{"formula": "T′-La2CuO4", "sg": "I4/mmm", "case": "(100) slab, 4.0 Å thick film", "xc": "PBEsol", "work function [eV]": 4.46}
{"formula": "InI", "sg": "Cmcm", "lab value": "formation enthalpy = -116.3 kJ/mol (298 K)", "xc": "SCAN", "remark": "doubtful: it includes the strain energy of another functional's geometry", "formation energy [eV per atom]": -0.65}
{"formula": "rhombohedral ordered Ga0.2Al0.8Sb", "sg": "R3m", "case": "(11-20) slab, 8.7 Å thick film", "xc": "LDA", "remark": "doubtful: it includes the strain energy of another functional's geometry", "surface energy [J/m²]": 0.71}
{"formula": "ZrAs2", "sg": "Pnma", "lab value": "a = 6.801, b = 3.689, c = 9.027 Å (diffraction, on the paper's own axes)", "xc": "LDA", "lattice constant a [Å]": 6.730, "lattice constant b [Å]": 3.647, "lattice constant c [Å]": 8.966}
{"formula": "HfZrO4", "sg": "P-4m2", "case": "neutral Hf vacancy, under +2.4% of biaxial strain in the (001) plane, 48-atom cell, from the pure elements", "xc": "MACE-MPA-0 (machine-learned potential)", "formation energy [eV]": 15.42}
{"formula": "cubic ordered Al0.75In0.25N", "sg": "Pm-3m", "case": "neutral Al-on-In antisite defect (Al_In), relative to the pure elements, supercell of 32 atoms", "xc": "PBE", "formation energy [eV]": -4.93}
{"formula": "monoclinic ordered HfSnS1.5Te2Se0.5", "sg": "Pm", "xc": "revPBE", "theoretical band gap [eV]": 0.00}
{"formula": "orthorhombic VSi", "sg": "Amm2", "case": "(010) slab, 6.0 Å thick film", "xc": "revPBE", "remark": "doubtful: it includes the strain energy of another functional's geometry", "surface energy [J/m²]": 1.94}
{"formula": "rhombohedral HfNbC2", "sg": "R-3m", "case": "(11-20) slab, 6.4 Å thick film", "xc": "PBE", "mean distance to the nearest neighbour [Å]": 2.114, "distance between the film's outermost nuclei [Å]": 4.734, "shortest distance between two atoms [Å]": 2.057}
{"formula": "triclinic ordered CsGeICl0.5Br1.5", "sg": "P1", "xc": "PET-OMat-S+D3(BJ) (machine-learned potential)", "bulk modulus [GPa]": 13}
{"formula": "orthorhombic Mg3Ag5", "sg": "C222", "xc": "PET-OMAD-S (machine-learned potential)", "bulk modulus [GPa]": 79}
{"formula": "hexagonal LiNbO2", "sg": "P6_3/mmc", "case": "Zr dopant on a Nb site (Zr_Nb), +1% biaxial strain in the (0001) plane, 1/8 doping", "xc": "PBE", "lattice constant a [Å]": 2.948, "lattice constant c [Å]": 10.49, "mean distance from the doped site to its 6 nearest neighbours [Å]": 2.186, "change in volume per atom [%]": 0.049}